We ran r2SCAN on a substitutional Pb impurity at the In site in InGa2PAs2 in P3m1 (substituted fraction x = 1/4) and found that its a is 4.085 Å, its c is 10.07 Å, its average of the 4 shortest interatomic distances from the doping site is 2.692 Å and its relative change in mean atomic volume is 2.088 %.
When WSSe in R3m is calculated with PBE+D3(BJ), the a is 3.220 Å, the c is 18.55 Å, the density is 8.820 g/cm^3, the mean nearest-neighbour distance is 2.452 Å and the average layer spacing d_avg is 6.184 Å.
When ordered Mg0.5Cd0.5Se in P3m1 is calculated with PBE, the a is 4.321 Å and the c is 7.012 Å.
We ran PBEsol on a substitutional N impurity at the O site (site 3 of 4) in Li2ZnGeO4 in Pc (doped with 6.25% nitrogen) and found that its a is 5.045 Å, its unit-cell parameter b is 5.461 Å, its c is 8.125 Å, its average of the 4 shortest interatomic distances from the doping site is 1.976 Å and its relative change in mean atomic volume is 0.740 %.
We ran PBEsol on a substitutional O impurity at the C site in hafnium carbide HfC in I4/mmm (doped at 1 in 16, biaxially strained by +1% in the (001) plane) and found that its a is 3.289 Å, its c is 4.582 Å, its average of the 6 shortest interatomic distances from the doping site is 2.363 Å and its relative change in mean atomic volume is -0.102 %.
Experiment gives KCrS2 (R-3m) a = 3.62, c = 21.16 Å (F5_1). We ran r2SCAN on O3-KCrS2 and found that its a is 3.648 Å and its c is 21.25 Å.
When Sn substituting for Bi in InBiC3N6 in R3c (1 in 4) is calculated with PBEsol, the a is 6.346 Å, the c is 29.23 Å, the average of the 6 shortest interatomic distances from the doping site is 2.321 Å and the relative change in mean atomic volume is -2.061 %.
When WIrO4 in Cmmm is calculated with PBE, the a is 6.603 Å, the unit-cell parameter b is 6.759 Å, the c is 3.048 Å, the density is 10.74 g/cm^3, the mean nearest-neighbour distance is 1.987 Å and the min. internuclear distance is 1.942 Å.
Measurements on Sr2MgH6 (P-3m1) find a = 5.561, c = 4.171 Å (293 K, powder diffraction). When the strontium magnesium hydride Sr2MgH6 in P-3m1 is calculated with PBEsol, the a is 5.412 Å, the c is 4.148 Å, the density is 3.244 g/cm^3, the mean nearest-neighbour distance is 2.074 Å and the min. internuclear distance is 1.944 Å.
In experiments on AlNbO4 (C2/m), a = 12.156, b = 3.735, c = 6.489 Å (X-ray powder diffraction, on the paper's own axes). We ran PBEsol on monoclinic AlNbO4 in C2/m and found that its a is 12.16 Å, its unit-cell parameter b is 3.769 Å, its c is 6.475 Å, its density is 4.322 g/cm^3, its mean nearest-neighbour distance is 1.863 Å and its β (conventional cell) is 107.8 degrees.
When the tantalum niobium germanide Ta2NbGe6 in C222 is calculated with PBE, the a is 5.006 Å, the unit-cell parameter b is 8.672 Å and the c is 6.809 Å.
When Ge3Si5 in Pm is calculated with PBE, the a is 6.822 Å, the unit-cell parameter b is 3.949 Å and the c is 6.827 Å.
In the lab, SnS2 (hexagonal, P-3m1) shows a density of 4.5 g/cm³. When the tin sulfide SnS2 in Fd-3m is calculated with PBE, the a is 10.55 Å, the density is 4.136 g/cm^3, the mean nearest-neighbour distance is 2.603 Å and the average distance d_avg from S to the 3 nearest atoms is 2.603 Å.
When a substitutional Y impurity at the Th site in thorium technetium silicide ThTc2Si2 in I4/mmm (at a (001) biaxial strain of +1.6% (ordered structure's axes), site fraction 1/5) is calculated with PBEsol, the a is 4.259 Å, the c is 9.604 Å, the average of the 18 shortest interatomic distances from the doping site is 3.266 Å and the relative change in mean atomic volume is -0.309 %.
When CrMnO4 in Cmmm is calculated with PBEsol, the a is 6.206 Å, the unit-cell parameter b is 6.212 Å and the c is 2.852 Å.
We ran PBE on Hf substituting for Nb in NbVO5 in P1 (1 in 4) and found that its a is 3.762 Å, its unit-cell parameter b is 3.988 Å, its c is 6.559 Å, its average of the 4 shortest interatomic distances from the doping site is 2.022 Å and its relative change in mean atomic volume is -0.328 %.
When a substitutional Ge impurity at the Si site (next to 1 Nb, 9 Si, 1 Ta and 3 W) in tantalum niobium tungsten silicide TaNbWSi6 in P2 (substituted fraction x = 1/24) is calculated with PBEsol, the a is 4.709 Å, the unit-cell parameter b is 6.530 Å, the c is 4.737 Å, the average of the 14 shortest interatomic distances from the doping site is 2.835 Å and the relative change in mean atomic volume is 0.468 %.
When a substitutional Fe impurity at the Hf site in hafnium tin sulfide HfSnS4 in P-3m1 (substituted fraction x = 1/4) is calculated with r2SCAN+rVV10, the a is 3.604 Å, the c is 11.75 Å, the average of the 6 shortest interatomic distances from the doping site is 2.386 Å and the relative change in mean atomic volume is -2.694 %.
When ordered Hg0.125Zn0.875S in Pm is calculated with PBE, the a is 6.749 Å, the unit-cell parameter b is 3.885 Å, the c is 12.79 Å, the density is 4.527 g/cm^3, the mean nearest-neighbour distance is 2.369 Å and the β (conventional cell) is 90.04 degrees.
Experimentally, Cs2KAgF6 (Fm-3m) has a = 9.175 Å (diffraction). When double perovskite Cs2KAgF6 is calculated with PBEsol, the a is 9.166 Å.
Measurements on PbSe (Fm-3m) find a = 6.12 Å (cubic, 298 K). We ran PBE on rock-salt PbSe in Fm-3m and found that its a is 6.209 Å.
When a substitutional O impurity at the N site (site 3 of 4) in α-Ge3N4 (substituted fraction x = 1/16) is calculated with r2SCAN, the a is 8.271 Å, the c is 5.988 Å, the average of the 3 shortest interatomic distances from the doping site is 1.915 Å and the relative change in mean atomic volume is 1.847 %.
We ran PBEsol on Fe substituting for Ti in cubic SrTiO3 in Pm-3m (1 in 8) and found that its a is 3.884 Å, its average of the 6 shortest interatomic distances from the doping site is 1.920 Å and its relative change in mean atomic volume is -0.908 %.
When Nb2O5 (phase not stated) is measured, the density is 4.47 g/cm³ (theoretical (fully dense)). When the niobium oxide Nb2O5 in Pmmn is calculated with PBEsol, the a is 3.821 Å, the unit-cell parameter b is 12.89 Å, the c is 3.952 Å, the density is 4.534 g/cm^3, the mean nearest-neighbour distance is 1.861 Å and the min. internuclear distance is 1.788 Å.
When a substitutional As impurity at the Si site (5-fold site) in strontium gold silicide SrAuSi3 in I4mm (substituted fraction x = 1/15) is calculated with r2SCAN, the a is 4.456 Å, the c is 9.908 Å, the average of the 5 shortest interatomic distances from the doping site is 2.660 Å and the relative change in mean atomic volume is 1.368 %.
We ran PBEsol on a substitutional F impurity at the O site (site 2 of 6) in ordered Hf0.75Zr0.25O2 in Amm2 (substituted fraction x = 1/16) and found that its a is 3.563 Å, its unit-cell parameter b is 7.152 Å, its c is 10.28 Å, its average of the 2 shortest interatomic distances from the doping site is 2.132 Å and its relative change in mean atomic volume is 0.440 %.
When HfTiSi4 in F222 is calculated with PBEsol, the a is 4.889 Å, the unit-cell parameter b is 8.369 Å and the c is 8.689 Å.
We ran PBEsol on CaLi2 intermetallic in I41/amd and found that its a is 6.142 Å, its c is 8.635 Å, its density is 1.100 g/cm^3, its mean nearest-neighbour distance is 3.236 Å and its average distance d_avg from Li to the 6 nearest atoms is 3.065 Å.
When GaAlO3 in Cc is calculated with r2SCAN, the a is 9.835 Å, the unit-cell parameter b is 5.595 Å and the c is 5.000 Å.
Experimentally, MgLaTl (P-62m) has a = 7.813, c = 4.778 Å (diffraction). We ran PBE on MgLaTl intermetallic in P-62m and found that its a is 7.873 Å, its c is 4.860 Å, its density is 7.019 g/cm^3, its mean nearest-neighbour distance is 3.154 Å and its average distance d_avg from Tl to the 9 nearest atoms is 3.237 Å.
We ran PBE on a substitutional Al impurity at the Sn site (site 2 of 3) in YNb6Sn6 intermetallic in P6/mmm (doped with 16.7% aluminum) and found that its a is 5.765 Å, its c is 9.593 Å, its average of the 6 shortest interatomic distances from the doping site is 2.888 Å and its relative change in mean atomic volume is -1.245 %.
When ordered Sn0.5Si0.5O2 in C2221 is calculated with PBE, the a is 7.430 Å, the unit-cell parameter b is 7.444 Å and the c is 7.571 Å.